Calculated properties

crystal & symmetry & system & functional & remark & result & lab value \\
\hline
CdZn$_{5}$O$_{6}$ & P3m1, trigonal & - & DFT (PBEsol) & without LO-TO splitting & highest zone-center phonon frequency 562 cm-1 & - \\
La4AsPI4 & C2/m & on the lattice of La4AsPBr4 & HSE06+D3(BJ) & - & theoretical band gap 0.00 eV & - \\
ScPdGa & P-6m2 & - & DFT (PBEsol) & - & theoretical band gap 0.00 eV & - \\
Mg$_{2}$Cd$_{2}$STe$_{3}$ & Cm, monoclinic & at 0.5 GPa & PET-OMAD-S (machine-learned potential) & - & volume 30.5 Å³/atom & - \\
Li$_{2}$InAlSe$_{4}$ & I$\bar{4}$, tetragonal & - & PET-MAD-S 1.6 (machine-learned potential) & - & formation energy -1.16 eV/atom & - \\
D1a WNi$_{4}$ & - & - & rMS-RPBEl & - & volume 11.4 Å³/atom & volume 11.67 Å³/atom (diffraction) \\
MgY$_{2}$GeO$_{6}$ & R$\bar{3}$, rhombohedral & - & BLYP & - & mean electron effective mass 0.53 m_e & - \\
FeMn$_{4}$ & I4/m, tetragonal & at 4 GPa & DFT (PBEsol) & - & net magnetic moment 0.00 μB/atom & - \\